According to GGA-PBEsol, VIn2F6 (space group C2/m, No. 12) (ferromagnetic) has a cell length a of 6.589 Å, a length of lattice vector b of 7.420 Å, a lattice constant c of 6.478 Å, a volumetric mass density of 4.460 g/cm3, a nearest-neighbor distance averaged over all atoms of 1.988 Å and a lattice parameter β (conventional cell) of 111.9 deg.

According to SevenNet-0 (machine-learned potential), Sn4Ga3AlO14 (space group P1, No. 1) has a shear modulus (VRH average) of 36.79 GPa, a VRH-averaged elastic modulus E of 97.57 GPa, a polycrystalline Poisson's ratio ν (Hill average) of 0.326, a polycrystalline P-wave velocity of 5.319 km s⁻¹, an isotropic aggregate VS of 2.701 km s⁻¹ and a Debye temperature ΘD from the average sound velocity of 374.0 K.

At the r²SCAN level, Mo3VB4 (space group Cmc21, No. 36) (Cmc21-type order, 50% pairs of dissimilar atoms) shows an atomic volume of 10.0 Å³/atom.

According to TM, Zn2Hg2S3Te (space group Cm, No. 8) has a theoretical band gap of 0.24 eV.

According to DFT-LDA, Ti2Co (space group I4/mmm) (-1.2% uniaxial strain along [110]) has a DOS within ~0.2 eV of EF of 0.940 states/eV per atom, an average band velocity magnitude at EF of 2.585 10⁵ m/s and a largest on-site spin moment of 0.000 μ_B.

At the GGA-PBEsol level, VZr3C2P2 (space group P-3m1, No. 164) (remark: without LO-TO splitting) shows a maximum zone-center phonon frequency (no LO-TO splitting) of 559 cm-1.

At the GGA-PBEsol level, BeZnSeTe (space group P3m1, No. 156) shows a formation energy from the elements of -0.47 eV/atom.

According to r²SCAN, Ga3BN2P2 (space group P3m1, No. 156) has a cell length a of 3.402 Å, a lattice constant c of 11.32 Å, a volumetric mass density of 4.535 g/cm3, a nearest-neighbor distance averaged over all atoms of 1.985 Å, a smallest first-neighbour distance of boron of 1.926 Å and a first-shell B bond distance (max.) of 2.024 Å.

According to HSE, AgGdS2 (space group I41md, No. 109) has a conduction-band effective mass of 0.31 m_e.

At the r²SCAN level, TlLiZnS2 (space group I-4m2) shows a bulk modulus B0 of 39 GPa.

According to r²SCAN, AgCuPd4 (space group C2/m, No. 12) (at the lattice parameters of Pd4CuIn) has a nearest-neighbor distance averaged over all atoms of 2.730 Å and an average of the 12 shortest interatomic distances from the Ag site of 2.797 Å.

At the optB86b-vdW level, Nb2S5 (space group Pnma, No. 62) (remark: doubtful: it includes the strain energy of another functional's geometry) shows a formation energy from the elements of -0.85 eV/atom.

According to PET-OMat-S (machine-learned potential), Au3Ge (space group P63/mmc, No. 194) has a formation energy from the elements of 0.05 eV/atom.

At the GGA-PBEsol level, Au3Co2Ti3 (space group P-62m, No. 189) (P = 8 GPa) shows an atomic volume of 14.0 Å³/atom.

At the r²SCAN level, ZrGeSi2O8 (space group Pm, No. 6) shows a conduction-band effective mass of 0.75 m_e.

According to MACE-MPA-0 (machine-learned potential), ZnFeTi4 (space group P4/mmm, No. 123) has a min. optical phonon freq. at Γ (imag. as negative) of 115.4 cm-1.

At the PBEsol+DMFT level, Ag4NiPt5 (space group P4/mmm, No. 123) (at the lattice parameters of Pt5NiZn4) shows a maximum long-time d-shell magnetic moment in the paramagnetic phase of 0.389 μ_B, a largest instantaneous d-shell magnetic moment of 1.061 μ_B and a ratio of the quasiparticle effective mass to the band mass of 1.248.

According to GGA-PBEsol, CsRbMgCrH6 (space group P3m1) (spins alternating (10-11) planes) has a theoretical band gap of 0.39 eV.

At the PBEsol+DMFT level, CoIrTi6 (space group I4/mmm, No. 139) (+2.25% shear, axes [110] and [001]) shows a maximum long-time d-shell magnetic moment in the paramagnetic phase of 0.510 μ_B, a largest instantaneous d-shell magnetic moment of 1.672 μ_B and a ratio of the quasiparticle effective mass to the band mass of 1.358.

According to r2SCAN+D4, In3Ga3NP4As (space group P1) (-0.75% biaxial strain in the (010) plane) has an atomic volume of 21.0 Å³/atom.

In experiments on MnRhCoGe (LiMgPdSn-type (Y-type) cubic Heusler, F-43m), the saturation moment per atom is 1.225 μB (5 K, vibrating sample magnetometry up to 50 kOe). According to r²SCAN, MnRhCoGe (space group F-43m) (-1% uniaxial strain along [111]) has a magnetic moment per atom of 1.26 μB/atom.

According to optB86b-vdW, SnReS4 (space group P3m1) has an atomic volume of 20.3 Å³/atom.

According to rev-vdW-DF2, BiIn2Se (space group Fd-3m, No. 227) has a DOS within ~0.4 eV of EF of 0.492 states/eV per atom.

At the GGA-PBEsol level, Fe4S5 (space group Cmcm, No. 63) shows an atomic volume of 12.9 Å³/atom.

At the BEEF-vdW level, CuAuCo2N (space group P4/mmm, No. 123) (remark: not the ground state) shows a DOS within ~0.4 eV of EF of 1.196 states/eV per atom and a largest on-site spin moment of 0.896 μ_B.

According to r²SCAN, InAu6Pd (space group I4/mmm, No. 139) has an atomic volume of 17.5 Å³/atom.

At the PBEsol+DMFT level, L12 TiAl3 (space group Pm-3m) (-2% uniaxial strain along [110]) shows a maximum long-time d-shell magnetic moment in the paramagnetic phase of 0.167 μ_B, a largest instantaneous d-shell magnetic moment of 1.656 μ_B and a ratio of the quasiparticle effective mass to the band mass of 1.131.

At the DFT-LDA level, MoTaN2 (space group P-6m2, No. 187) (remark: doubtful: it includes the strain energy of another functional's geometry) shows a formation energy from the elements of -1.13 eV/atom.

In the lab, MnSe (NaCl type, Fm-3m) shows a band gap of 2.5 eV. According to HSE03, manganese(II) selenide (space group R-3m, No. 166) has a theoretical band gap of 2.04 eV.

At the HSE level, SnHgCuAgS4 (space group I-4, No. 82) shows a theoretical band gap of 0.78 eV.

According to DFT-LDA, C4H4N8 (space group P21/c, No. 14) has a conduction-band effective mass of 1.63 m_e.

According to mBEEF, FeMoB2 (space group Pnma, No. 62) has a theoretical band gap of 0.00 eV.